compound & symmetry & case & observed & theory & remark & result \\
\hline
TlGaF₆ & R-3, no. 148 & aluminum atom occupying a gallium lattice site (AlGa), sublattice concentration 1/4 & - & MACE-MPA-0+D3(BJ) (machine-learned potential) & - & substitutional energy -3.59 eV \\
Ir₄NbSn₇ & Amm2, no. 38 & middle dopant–dopant configuration & - & revTPSS & doubtful: it includes the strain energy of another functional's geometry & defect pairing energy (negative when pairing is favourable) 0.127 eV \\
CaNi₅Al₇ & Imm2, no. 44 & neutral nickel vacancy (VNi) (next to 6 Al and 4 Ni), calculated in a cell of 26 atoms & - & r2SCAN & - & mean radial shift ⟨Δr⟩ of the defect's first neighbours (negative if inward) 0.034 angstrom; maximum host-atom displacement 0.118 angstrom \\
Fe₅Ni₆Ge(001) slab & Immm, no. 71 & 10.5 Å thick & - & HSE06 & - & computed bandgap energy 0.00 eV \\
HfTi₃C₂As₂ & P3m1, no. 156 & tungsten atom occupying a titanium lattice site (WTi) (site 1 of 3), sublattice concentration 1/12 & - & PBEsol & - & DOS within ~0.4 eV of E_F 0.501 states/eV per atom \\
Ca₂La₂Ir₈As₇P & I4mm, no. 107 & - & - & r2SCAN & - & D_calc 10.64 g/cc; average nearest-neighbor distance ⟨d_NN⟩ 2.577 angstrom; lattice constant a 5.701 angstrom; c 23.54 angstrom; average distance from P to its 4 nearest neighbors 2.324 angstrom; average distance from As to its 4 nearest neighbors 2.470 angstrom \\
YTaO₄(100) slab & Pmn2₁, no. 31 & 10.6 Å thick & - & r²SCAN+SOC & doubtful: the cells may differ in a second way, such as a distortion that only some of them made, so their differences needn't come from the stated change & CBM depth below vacuum 2.71 eV \\
HfTiN₂ & R3m, no. 160 & neutral boron interstitial defect (Bᵢ), calculated in a cell of 28 atoms & - & HSE03 & - & DOS within ~0.4 eV of E_F 0.308 states/eV per atom \\
Zr₅TiZn₄(110) slab & P4/mmm, no. 123 & 6.9 Å thick & - & PBEsol & - & E_surf 1.80 J m-2 \\
Ti₄MoCo₃(110) slab & P4/mmm, no. 123 & 6.4 Å thick & - & PBEsol & - & E_vac − E_F 4.35 eV \\
NiCu2Al2 & Cm & (010) surface, 3.5 Å film & - & WC & doubtful & DOS within ~0.2 eV of E_F 0.359 states/eV per atom \\
MgYAuAg(110) slab & F-43m, no. 216 & 4.9 Å thick & - & r2SCAN & - & DOS within ~0.2 eV of E_F 0.872 states/eV per atom \\
AgIn₂PSe₂(100) slab & I-4m2, no. 119 & 8.4 Å thick & - & MS1 & - & CBM depth below vacuum 4.49 eV \\
Ta₂Rh₅Ni & Pbam, no. 55 & neutral nickel vacancy (VNi), 32-atom supercell, referenced to the pure elements & - & MACE-MPA-0 (machine-learned potential) & - & E_form 2.41 eV \\
Sc2Zr3Zn2 & R3m & - & - & optB88-vdW & doubtful: the average over energy may be far from the value at the Fermi level itself, and can even change the other way & DOS within ~0.4 eV of E_F 0.794 states/eV per atom \\
Sb4SeTe5 & R3m & - & - & r²SCAN+D3(BJ) & - & enthalpy of formation -0.15 eV atom⁻¹ \\
Pd₄Ag₃ & I4/mmm, no. 139 & - & - & r2SCAN & - & lattice constant a 2.801 angstrom; c 28.27 angstrom; D_calc 11.22 g/cc; average nearest-neighbor distance ⟨d_NN⟩ 2.785 angstrom; shortest interatomic distance 2.773 angstrom \\
CuV₂O₆(110) slab & P-1, no. 2 & 9.6 Å thick & - & PBEsol & - & magnetization M 0.11 Bohr magnetons per atom \\
Ga5AlP3As3 & P3m1 & Zn substituting for Ga (site 1 of 5), 1 in 15 & - & PBEsol & - & substitutional energy 0.68 eV \\
MgCdSi2P4 & I-4 & - & - & HSE06 & - & computed largest spacing between adjacent energy levels near the Fermi level 2.129 eV; computed E_gap (HOMO-LUMO) 2.129 eV \\
AgRhF₄ & Cmmm, no. 65 & - & - & HLE17 & - & computed largest spacing between adjacent energy levels near the Fermi level 1.082 eV; computed E_gap (HOMO-LUMO) 1.082 eV \\
LaPtGe₃ & I4mm, no. 107 & - & - & r2SCAN & - & volume per atom 20.3 Å³ per atom \\
ThGe & Fm-3m & Si substituting for Ge, 1 in 16 & - & r2SCAN & - & DOS within ~0.4 eV of E_F 0.317 states/eV per atom \\
Sc₄TeSe₃ & Pmmm, no. 47 & - & - & r²SCAN+SOC & - & DOS within ~0.4 eV of E_F 0.645 states/eV per atom \\
CrRh4Ga3 & R-3m & - & - & r2SCAN & - & DOS within ~0.4 eV of E_F 0.426 states/eV per atom; spin polarisation near the Fermi level 57.40 %; largest atomic spin magnetic moment 3.181 μ_B \\
cinnabar (HgS) & - & tungsten atom occupying a mercury lattice site (WHg), sublattice concentration 1/12 & undoped HgS (P3221): band gap = 2.0 eV & PBEsol & - & computed largest spacing between adjacent energy levels near the Fermi level 0.284 eV; computed E_gap (HOMO-LUMO) 0.000 eV \\
2H-SnS₂ & P-3m1, no. 164 & lithium atom occupying a tin lattice site (LiSn), 25% Li substitution & undoped SnS2 (P-3m1): band gap = 2.14 eV (300 K, optical absorption) & rVV10 & - & computed largest spacing between adjacent energy levels near the Fermi level 0.427 eV; computed E_gap (HOMO-LUMO) 0.000 eV \\
La₂IrPd(110) slab & P4/mmm, no. 123 & 10.1 Å thick & - & r2SCAN & - & E_vac − E_F 2.61 eV \\
Sc2CoAl4Ge2 & I4/mmm & (100) surface, 6.0 Å film & - & LDA & doubtful: it includes the strain energy of another functional's geometry & E_surf 1.68 J m-2 \\
Hf₃Ti₂S₁₀ & - & chlorine atom occupying a sulfur lattice site (ClS) (site 3 of 5) in a sheet, sublattice concentration 1/20 & - & PBEsol & - & E_vac − E_F 5.45 eV \\
Ag₃Cu₄ & I4mm, no. 107 & zinc atom occupying a copper lattice site (ZnCu) (site 2 of 4), 25% Zn substitution & - & PBEsol & - & DOS within ~0.4 eV of E_F 0.292 states/eV per atom \\
Li₂BaSiSTe₂Se & Cm, no. 8 & - & - & HSE06 & - & electron band mass 0.37 m0 \\